Calculated properties

formula; symmetry; system; expt.; functional; remark; result
rhombohedral CdInAsS; R3m; -; -; RPA@r²SCAN; -; formation energy per atom -0.56 eV per atom
orthorhombic SiGe7; Pmm2; -; -; r2SCAN meta-GGA; without LO-TO splitting; highest phonon wavenumber at q = 0 (without LO–TO splitting) 395 cm^-1
Al2BP3; P3m1; +1% uniaxial strain along [0001]; -; DFT (PBEsol); -; "min. optical phonon freq. at Γ (imag. as negative) 90.07 cm^-1; average lattice thermal conductivity at 300 K 30.78 W m⁻¹ K⁻¹; lattice contribution to the thermal conductivity normal to the c axis at 300 K 31.00 W m⁻¹ K⁻¹; lattice thermal conductivity in the c direction at 300 K 30.33 W m⁻¹ K⁻¹; κl,avg (300 K, no isotope scattering) 30.90 W m⁻¹ K⁻¹"
rhombohedral PbSc2RuO6; R3; -; -; PBEsol+SOC; -; calculated energy band gap 0.00 eV
monoclinic Zr2GeSiO8; C2/m; -; -; r2SCAN meta-GGA; -; "theoretical density 5.320 g/cm^3; mean nearest-neighbour (NN) spacing 1.869 angstrom; a-axis lattice constant 9.213 angstrom; lattice parameter b 6.030 angstrom; lattice constant c 4.621 angstrom; angle β between the conventional lattice vectors a and c 91.44 deg"
trigonal BaZnO2; P3_121; -; -; HISS; -; calculated energy band gap 4.70 eV
hexagonal MgB2; -; -1.5% uniaxial deformation along [11-20]; unstrained MgB2 (P6/mmm): volume 9.68 Å³/atom (diffraction); r2SCAN meta-GGA; -; V/N 9.4 Å^3/atom
rhombohedral MgTiN2; R-3m; -; -; HSE06 hybrid DFT; -; V/N 9.7 Å^3/atom
tetragonal Cu2ZnCl4; P-42m; -; -; DFT (PBEsol); -; average electron effective mass 0.32 m_0
Ga2PAs; P3m1; -0.5% biaxial strain in the (0001) plane; GaP0.5As0.5 (alloy, F-43m): smallest direct gap 2.04 eV (polycrystal, 1e+17 carriers per cm³, 300 K, electroreflectance); HSE06 hybrid DFT; -; calculated direct band gap 1.776 eV
tetragonal LaCuMnGe2; I-4m2; -; -; PET-OMat-S (machine-learned potential); -; formation energy per atom -0.51 eV per atom
Ta3VC2; Pm; on the lattice of Ta3NbC2; -; HSE06 hybrid DFT; -; calculated energy band gap 0.00 eV
orthorhombic Na2GeClBr3; Immm; -; -; AM05; -; V/N 30.6 Å^3/atom
GdTaO4; P2/c; -2% biaxial strain in the (001) plane; unstrained GdTaO4 (C2/c): saturation moment per atom 1.147 μB (powder, saturating magnetisation at 2 K and 9 T); HSE06 hybrid DFT; -; magnetic moment 1.17 μB/atom
Ga7P4As3; R3m; -; -; DFT (PBEsol); doubtful; "average ε∞ 11.82; n∞ (orientational average) 3.438"
Sr4AsI5; C2/m; -; -; r2SCAN meta-GGA; -; hole effective mass mh* harmonically averaged over directions 0.888 m_0